First-principles data

WO3 (space group P21/c); DFT (r2SCAN) (remark: without LO-TO splitting); highest Γ-point phonon frequency: 1071 1/cm
rhombohedral Sr$_{2}$Hf$_{7}$O$_{16}$ (space group R$\bar{3}$, no. 148); DFT (r2SCAN) (remark: without LO-TO splitting); highest Γ-point phonon frequency: 788 1/cm
cubic MgTiRhGa (space group F$\bar{4}$3m, no. 216); DFT (r2SCAN) (remark: without LO-TO splitting); highest Γ-point phonon frequency: 341 1/cm
rhombohedral ZnMnTeSe (space group R3m, no. 160); r2SCAN+rVV10 (remark: without LO-TO splitting); highest Γ-point phonon frequency: 214 1/cm
Al2 Bi1 Se4 (space group No. 126); r2SCAN+rVV10 (remark: without LO-TO splitting); highest Γ-point phonon frequency: 449 1/cm
trigonal cesium antimony chloride (space group P$\bar{3}$m1, no. 164); r2SCAN+rVV10 (remark: without LO-TO splitting); highest Γ-point phonon frequency: 300 1/cm [observed: Cs3Sb2Cl9 (orthorhombic beta phase, Pnma): highest zone-centre phonon 315 cm⁻¹ (single crystal, 300 K, Raman spectroscopy)]
rhombohedral Ag$_{3}$TaSe$_{3}$S (space group R3m, no. 160); r2SCAN+rVV10 (remark: without LO-TO splitting); highest Γ-point phonon frequency: 381 1/cm
tetragonal TmBi$_{2}$O$_{4}$I (space group P4/mmm, no. 123); DFT (r2SCAN) (remark: without LO-TO splitting); highest Γ-point phonon frequency: 548 1/cm
double perovskite La2NiRuO6; r2SCAN+U (remark: without LO-TO splitting); highest Γ-point phonon frequency: 668 1/cm
InTaF6 (space group Fm-3m); DFT (r2SCAN) (remark: has imaginary modes; without LO-TO splitting); highest Γ-point phonon frequency: 686 1/cm
trigonal SrBr$_{2}$·6H$_{2}$O (space group P321, no. 150); r2SCAN+rVV10 (remark: without LO-TO splitting); highest Γ-point phonon frequency: 3653 1/cm
monoclinic BaSrCaWO$_{6}$ (space group Cm, no. 8); DFT (r2SCAN) (remark: has imaginary modes; without LO-TO splitting); highest Γ-point phonon frequency: 824 1/cm
tetragonal tungsten oxytrichloride (space group P4$_{2}$/mnm, no. 136); r2SCAN+U+rVV10 (remark: has imaginary modes; without LO-TO splitting); highest Γ-point phonon frequency: 471 1/cm
AlTaVO6 (space group P42nm); r2SCAN+U (remark: has imaginary modes; without LO-TO splitting); highest Γ-point phonon frequency: 866 1/cm
monoclinic VO(SeO$_{4}$) (space group C2/c, no. 15); DFT (r2SCAN) (remark: has imaginary modes; without LO-TO splitting); highest Γ-point phonon frequency: 948 1/cm
monoclinic Na$_{2}$CrH$_{2}$F$_{8}$ (space group C2/m, no. 12); r2SCAN+U (remark: without LO-TO splitting); highest Γ-point phonon frequency: 3201 1/cm
orthorhombic Rb$_{3}$AuSn$_{4}$ (space group Pmmn, no. 59); DFT (r2SCAN) (remark: without LO-TO splitting); highest Γ-point phonon frequency: 183 1/cm
CuGaTe2 (space group R3m); r2SCAN+rVV10 (remark: without LO-TO splitting); highest Γ-point phonon frequency: 238 1/cm
As2 Cu1 Y1 Zn1 (space group No. 156); DFT (r2SCAN) (remark: without LO-TO splitting); highest Γ-point phonon frequency: 218 1/cm
Heusler Co$_{2}$ZrSn (space group Fm$\bar{3}$m, no. 225); DFT (r2SCAN) (remark: without LO-TO splitting); highest Γ-point phonon frequency: 210 1/cm
orthorhombic Ba$_{2}$InSbS$_{5}$ (space group Cmc2$_{1}$, no. 36); r2SCAN+rVV10 (remark: has imaginary modes; without LO-TO splitting); highest Γ-point phonon frequency: 342 1/cm
cubic HfRuTe (space group F$\bar{4}$3m, no. 216); DFT (r2SCAN) (remark: without LO-TO splitting); highest Γ-point phonon frequency: 205 1/cm
monoclinic SrZn$_{2}$F$_{6}$ (space group C2/m, no. 12); DFT (r2SCAN) (remark: without LO-TO splitting); highest Γ-point phonon frequency: 468 1/cm
CsCl-type TlI (space group Pm-3m); r2SCAN+rVV10 (remark: without LO-TO splitting); highest Γ-point phonon frequency: 35 1/cm [observed: zone-centre TO phonon 52 cm⁻¹ (CsCl type)]